DFT results

When monoclinic SnGeBi4Te8 (#12) is calculated with rev-vdW-DF2, the volume per atom is 33.3 Å³/atom.
We ran LDA+SOC on B2 CoFe and found that its N(E) within ~0.2 eV of E_F is 1.006 states/eV per atom, its maximum local spin moment is 2.590 μ_B and its largest single-atom μ_orb (magnitude) is 0.066 μ_B. In the lab, CoFe (Pm-3m) shows an ordered moment of 2.9 μB (for Fe).
We ran SevenNet-0 (machine-learned potential) on hexagonal RbSnBi (#186) and found that its volume per atom is 43.4 Å³/atom.
When cubic Rh3Au (#221) is calculated with DFT-LDA, the formation energy is 0.22 eV/atom.
We ran r²SCAN on TaAgCu4 (F-43m) and found that its crystal density is 11.41 g cm⁻³, its mean NN distance is 2.546 Å, its a-axis lattice constant is 6.812 Å and its average of the 16 shortest interatomic distances from the Ag site is 2.855 Å.
We ran HSE on rhombohedral La2CdPtO6 (#148) (+2.4% uniaxial strain along [1-100]) and found that its volume per atom is 13.8 Å³/atom.
We ran GGA-PBEsol on orthorhombic Na2ZnBr4 (#65) and found that its volume per atom is 27.8 Å³/atom. Measurements on Na2ZnBr4 (Pnma) find a volume of 29.81 Å³/atom (diffraction).
We ran rev-vdW-DF2 on monoclinic TaSn3S6Se2 (#6) and found that its formation energy is -0.60 eV/atom.
When trigonal NbSn2S2Se4 (#156) (-2.4% biaxial strain in the (0001) plane) is calculated with PBEsol+DMFT, the highest long-lived on-site d-electron moment in the paramagnetic (PM) phase is 0.291 μ_B, the largest instantaneous d-shell magnetic moment is 1.699 μ_B and the mass enhancement factor is 1.121.
When trigonal TiSn2O6 (#162) is calculated with rigid-ion Morse (force field), the Hill-averaged shear modulus G_H is 111.5 GPa, the isotropic Young's modulus in the Voigt–Reuss–Hill (VRH) scheme is 283.4 GPa, the c11 is 381.8 GPa, the c12 is 132.6 GPa, the c13 is 135.6 GPa and the c33 is 293.3 GPa.
When LiNbIrIn (F-43m) is calculated with HSE, the computed band gap E_g is 1.12 eV.
We ran MACE-MPA-0 (machine-learned potential) on trigonal HfMo3Cr2N6 (#156) and found that its c44 is 154.5 GPa, its polycrystalline Poisson's ratio ν (Hill average) is 0.305, its polycrystalline longitudinal sound velocity is 7.589 km s⁻¹, its speed of sound (shear waves, polycrystal) is 4.016 km s⁻¹ and its Debye temperature from elastic wave velocities is 623.0 K.